PET-OMat-S (machine-learned potential) predicts that CoPt$_{2}$NiAl$_{4}$ (space group I4mm) has a shear modulus (Hill average) of 48.62 GPa, a Young's modulus (Hill average) of 132.4 GPa, an elastic constant C11 of 233.0 GPa, an elastic constant C12 of 81.71 GPa, an elastic constant C13 of 158.8 GPa and an elastic constant C33 of 195.5 GPa.

DFT (r2SCAN) predicts that spinel tricobalt tetraoxide (remark: doubtful) has a volume of 10.0 Å³ per atom. In experiments on Co3O4 (Fd-3m), the volume is 9.43 Å³/atom (296 K, diffraction).

DFT-PBE predicts that Hf$_{3}$ZrV$_{2}$ (space group Fd$\bar{3}$m) has a formation energy of 0.12 eV per atom.

LDA (VWN) predicts that VSnS$_{4}$ (space group P3m1) has a largest spin moment on one atom of 0.984 μB.